{"formula": "MoSTe", "sg": "R3m, no. 160", "case": "P = 2 GPa", "xc": "rev-vdW-DF2", "theoretical band gap [eV]": 0.43}
{"formula": "alpha-quartz silicon(IV) oxide", "sg": "P3221, no. 154", "xc": "non-SCC DFTB (tight binding)", "ΔE (vs. C2221 phase) [meV per atom]": -6.42}
{"formula": "alpha-germanium(II) telluride", "case": "(11-20) biaxial strain, ε∥ = +1.6%, ε⊥ = 0", "xc": "HSE06@PBE", "theoretical band gap [eV]": 0.62, "experimental value": "unstrained GeTe (distorted rock salt, R3m): band gap = 0.6 eV"}
{"formula": "galena (PbS)", "sg": "Fm-3m", "xc": "PET-OMat-S (machine-learned potential)", "Hill-averaged shear modulus GH [GPa]": 26.40, "polycrystalline Young's modulus (Hill) [GPa]": 67.14, "elastic constant C11 [GPa]": 120.8, "elastic constant C12 [GPa]": 13.08, "elastic constant C44 [GPa]": 15.66, "Poisson's ratio (Hill)": 0.272, "experimental value": "shear modulus = 32.6 GPa (galena, 293 K), Young's modulus = 70.2 GPa (rock salt, ultrasonic sound velocity), C11 = 127 GPa (rock salt, 300 K), C12 = 29.8 GPa (galena, single crystal, 298 K), C44 = 25 GPa (single crystal), Poisson's ratio = 0.28 (300 K, ultrasonic pulse-echo)"}
{"formula": "ZrSn4S8Se2", "sg": "P3m1", "case": "+0.5% biaxial strain in the (0001) plane", "xc": "r2SCAN+rVV10", "theoretical band gap [eV]": 0.89}
{"formula": "InScSTe2", "case": "2D sheet, under an in-plane biaxial strain of -2%", "xc": "DFT (PBEsol)", "ΔE vs. the undeformed cell [meV per atom]": 8.468, "mean in-plane 2D stress (positive = tensile) [N/m]": -2.327}
{"formula": "cubic perovskite yttrium monoaluminate", "sg": "Pm-3m, no. 221", "xc": "DFT (PBE)", "lattice constant a [angstrom]": 3.717, "calculated density [g cm⁻³]": 5.298, "average nearest-neighbor distance ⟨dNN⟩ [angstrom]": 2.013, "experimental value": "YAlO3 (perovskite, Pnma): density = 5.37 g/cm³ (single crystal)"}
{"formula": "CrNi3", "sg": "R-3m, no. 166", "case": "biaxially strained by -2.4% in the (0001) plane", "xc": "LDA (VWN)", "net spin moment [μB/atom]": 0.00}
{"formula": "Cr3Mn3Zn2C2", "sg": "P-4m2", "xc": "MACE-MPA-0 (machine-learned potential)", "ΔE vs. P4mm order [meV per atom]": 6.095}
{"formula": "TiTaNi2Si4", "sg": "P2/m, no. 10", "xc": "DFT (PBE)", "density of states N(E) averaged over approximately EF ± 0.2 eV [states/eV per atom]": 0.523}
{"formula": "MoP", "sg": "P-6m2", "xc": "BLYP", "remark": "without LO-TO splitting", "highest optical phonon frequency at Γ [cm^-1]": 373, "experimental value": "highest zone-centre phonon = 409 cm⁻¹ (single crystal, Raman at room temperature)"}
{"formula": "α-magnesium dihydride", "case": "P = 4 GPa", "xc": "DFT (PBE)", "V/N [A^3/atom]": 9.5, "experimental value": "MgH2 (P42/mnm) at ambient pressure: volume = 10.27 Å³/atom (diffraction)"}
{"formula": "ordered Hf1.5Zr1.5N2O3", "sg": "Cm, no. 8", "case": "uniaxially strained by +1% along [010]", "xc": "PET-MAD-S 1.6 (machine-learned potential)", "V/N [A^3/atom]": 14.2}
{"formula": "MgPb4S3Se2", "sg": "Cm", "xc": "PET-OMAD-S (machine-learned potential)", "bulk modulus K [GPa]": 48}
{"formula": "SrIrO3", "sg": "Pm-3m, no. 221", "case": "in the SrCoO3 lattice", "xc": "vdW-DF-C09", "density of states N(E) averaged over approximately EF ± 0.2 eV [states/eV per atom]": 0.597}
{"formula": "Ba2RuSnO6", "sg": "P4/mmm, no. 123", "xc": "DFT (PBE)", "density of states N(E) averaged over approximately EF ± 0.2 eV [states/eV per atom]": 0.307, "spin polarization near the Fermi level [%]": -62.74}
{"formula": "LaOBiS2", "case": "2D sheet, under an in-plane biaxial strain of -0.8%", "xc": "HSE06@PBE", "CBM depth below vacuum [eV]": 4.17}
{"formula": "YGa2N3", "sg": "P-3m1, no. 164", "xc": "MACE-MPA-0 (machine-learned potential)", "elastic constant C44 [GPa]": 53.86, "Poisson's ratio (Hill)": 0.389, "isotropic aggregate VP [km s⁻¹]": 5.734, "polycrystalline transverse sound velocity [km s⁻¹]": 2.444, "θD from the mean sound velocity [K]": 366.0}
{"formula": "ordered Zn0.5Hg0.5Se0.75Te0.25", "sg": "Pm, no. 6", "case": "P = 8 GPa", "xc": "HSE06 hybrid DFT", "theoretical band gap [eV]": 1.13}
{"formula": "La3Fe5SiO14", "sg": "P3, no. 143", "xc": "r2SCAN meta-GGA", "largest atomic spin magnetic moment [μ_B]": 4.030}
{"formula": "trigonal barium silicide", "case": "biaxially strained by -3% in the (0001) plane", "xc": "PET-MAD-S 1.6 (machine-learned potential)", "V/N [A^3/atom]": 24.5, "experimental value": "unstrained BaSi2 (P-3m1): volume = 25.20 Å³/atom (diffraction)"}
{"formula": "MnV2RuO6", "sg": "R3, no. 146", "xc": "DFT (PBEsol)", "density of states N(E) averaged over approximately EF ± 0.2 eV [states/eV per atom]": 0.560, "spin polarization near the Fermi level [%]": 94.40, "largest atomic spin magnetic moment [μ_B]": 3.296}
{"formula": "Ag3AsSe3", "sg": "R3c, no. 161", "case": "biaxially strained by -1% in the (0001) plane", "xc": "HSE06@PBE", "theoretical direct band gap [eV]": 2.027}
{"formula": "cubic barium metatitanate", "xc": "vdW-DF-cx", "electron effective mass m* [m0]": 0.56, "experimental value": "BaTiO3 (phase not stated): electron mass = 10 m_e (smallest effective mass, slightly oxygen-deficient)"}